Simulation summary

| formula | space group | system | method | remark | result | measured |
|---|---|---|---|---|---|---|
| Zr2VAl3 | R-3m | spins alternating (10-11) planes | PBEsol | - | density 5.041 g/cm³; mean distance to the nearest neighbour 2.768 Å | - |
| C14H8Se2 | P2_1/c | - | r2SCAN+D3(BJ) | - | density 2.013 g/cm³; mean distance to the nearest neighbour 1.226 Å; lattice constant a 11.84 Å; lattice constant b 6.009 Å; lattice constant c 8.149 Å; β of the conventional cell 108.0 ° | a = 12.037, b = 6.025, c = 8.42 Å (on the paper's own axes) |
| Mn14FeSn | Amm2 | - | PBEsol | doubtful | density 8.926 g/cm³; mean distance to the nearest neighbour 2.366 Å; lattice constant a 8.110 Å; lattice constant b 4.959 Å; lattice constant c 8.731 Å; mean distance from the Sn site to its 12 nearest neighbours 2.566 Å | - |
| CoSb3Se3S5 | Cm | - | r2SCAN+rVV10 | doubtful: the cells may differ in a second way, such as a distortion that only some of them made, so their differences needn't come from the stated change | density 4.935 g/cm³; lattice constant a 12.06 Å; lattice constant c 8.692 Å; β of the conventional cell 133.5 ° | - |
| InAl3N3Sb | Cm | - | PBEsol | - | density 4.757 g/cm³; mean distance to the nearest neighbour 2.027 Å; lattice constant a 12.56 Å; lattice constant b 3.112 Å; lattice constant c 8.529 Å; β of the conventional cell 131.2 ° | - |
| BaSrPb2Se4 | P2/m | - | r²SCAN | - | density 6.246 g/cm³; mean distance to the nearest neighbour 3.136 Å; lattice constant a 7.747 Å; lattice constant b 4.479 Å; lattice constant c 7.763 Å; β of the conventional cell 109.5 ° | - |
| PdZnO2 | R-3m | - | r²SCAN | - | density 7.327 g/cm³; mean distance to the nearest neighbour 1.954 Å; lattice constant a 2.969 Å; lattice constant c 18.14 Å; mean distance from the Zn site to its 6 nearest neighbours 2.035 Å | - |
| C15H10Se2 | P-1 | - | r2SCAN+D3(BJ) | - | density 1.958 g/cm³; mean distance to the nearest neighbour 1.213 Å; lattice constant a 4.222 Å; lattice constant b 9.422 Å; lattice constant c 14.95 Å; mean distance from the Se site to its first shell of neighbours 1.634 Å | - |